First-principles data

| Formula | Symmetry | System | Functional | Remark | Result | experimental value |
|---|---|---|---|---|---|---|
| C$_{18}$H$_8$N$_4$O$_2$ | C2/m | under uniaxial strain of +2% in the [100] direction, other dimensions fixed | r2SCAN+D3(BJ) | doubtful | CBM effective mass 1.47 mₑ | - |
| GeTa$_3$ | I$\bar{4}$ | cell parameters taken from Ta$_3$Si | r2SCAN | - | calculated band gap 0.00 eV | unstrained GeTa3 (A15 (Cr3Si type), Pm-3n): band gap = 0 eV (a metal, no gap) |
| Ag2In2SnSb | R3m | - | r2SCAN+rVV10 | - | cell volume per atom 24.6 Å3/atom | - |
| CuHfIr$_2$ | P4/mmm | - | PET-MAD-S 1.6 (machine-learned potential) | - | Hill-averaged shear modulus G$_H$ 89.60 GPa; aggregate Young's modulus Y (VRH) 238.6 GPa; elastic stiffness constant C$_{11}$ 301.6 GPa; elastic stiffness constant C$_{12}$ 181.9 GPa; elastic stiffness constant C$_{13}$ 208.2 GPa; elastic stiffness constant C$_{33}$ 332.5 GPa | - |
| CdF$_4$H$_2$ | C2/m | pressurized to 5 GPa | HSE06 | - | calculated direct gap E$_g$,dir 7.171 eV; direction-averaged hole mass m$_h$ (harmonic mean) 2.490 mₑ | - |
| Al$_4$ScY | Pmma | - | SCAN | - | N(E) within ~0.4 eV of E$_F$ 0.518 states/eV per atom | - |
| CsNbSe$_4$Tl$_2$ | I$\bar{4}$2m | - | r2SCAN | - | direction-averaged hole mass m$_h$ (harmonic mean) 0.615 mₑ | - |
| Ca2AuO2Cl | R-3m | +2% biaxial strain in the (0001) plane, other dimensions held | rSCAN | - | ΔE vs. the undeformed cell 6.768 meV per atom; mean in-plane stress (negative in compression) 2.907 GPa | - |
| Mg$_3$O$_8$Si$_2$Sn | C2/m | - | SevenNet-l3i5 (machine-learned potential) | - | bulk modulus 76 GPa | - |
| Ni12AlP3 | P4/mmm | at 12 GPa | HSE06 | - | calculated band gap 0.00 eV | - |
| Ti2Co4GaAl | P4/mmm | P4/mmm order with 33% unlike pairs | PBEsol+DMFT | - | calculated band gap 0.00 eV | - |
| GaNi$_9$Sc$_2$ | P4/mmm | - | HSE06 | - | magnetic moment per atom 0.25 μB/atom | - |
| B$_2$Cs$_4$LiNaP$_4$ | Cm | - | r2SCAN+rVV10 | - | cell volume per atom 30.0 Å3/atom | - |
| AlCdCuTe$_3$ | Cm | - | vdW-DF-cx | - | cell volume per atom 30.0 Å3/atom | - |
| SbV$_3$ | Cmcm | - | PBEsol | - | cell volume per atom 14.8 Å3/atom | SbV3 (Pm-3n): volume = 14.71 Å³/atom (diffraction) |
| Cu3Au-type Ir$_3$Zr | - | - | SevenNet-l3i5 (machine-learned potential) | - | ΔE$_f$ -0.71 eV atom⁻¹ | - |
| Au$_8$Fe$_3$ | C2/m | ferromagnetically ordered | PBEsol | doubtful: the average over energy may be far from the value at the Fermi level itself, and can even change the other way | N(E) within ~0.4 eV of E$_F$ 0.839 states/eV per atom | - |
| Bi$_2$S$_2$Sb | C2/m | - | r2SCAN | - | calculated density 6.889 g cm⁻³; mean nearest-neighbour (NN) spacing 2.638 Å; length of lattice vector a 11.63 Å; b 4.198 Å; c-axis lattice parameter 13.00 Å; conventional-cell β 113.5 deg | - |
| C$_8$H$_{10}$FNO | P$\bar{1}$ | - | r2SCAN+D3(BJ)-ATM | - | CBM effective mass 2.96 mₑ | - |
| NbTi$_5$ | Amm2 | - | LDA | - | N(E) within ~0.2 eV of E$_F$ 1.373 states/eV per atom | - |
| C$_{16}$H$_6$Cl$_2$N$_4$ | P2$_1$/c | pressurized to 1 GPa | r2SCAN+D3(BJ) | - | cell volume per atom 10.5 Å3/atom | C16H6Cl2N4 (P21/c) at ambient pressure: volume = 11.69 Å³/atom (296 K, diffraction) |
| Mg$_6$Sc$_5$Zr$_3$ | Amm2 | Amm2 atomic arrangement with 25% mixed pairs | r2SCAN | - | ΔE$_f$ -0.05 eV atom⁻¹ | - |
| Cu$_2$LaO$_4$Sc | P$\bar{3}$m1 | - | SCAN | - | ΔE$_f$ -2.48 eV atom⁻¹ | - |
| Na$_2$PdSe$_2$ | Cmc2$_1$ | - | HSE06 | - | calculated direct gap E$_g$,dir 2.247 eV | - |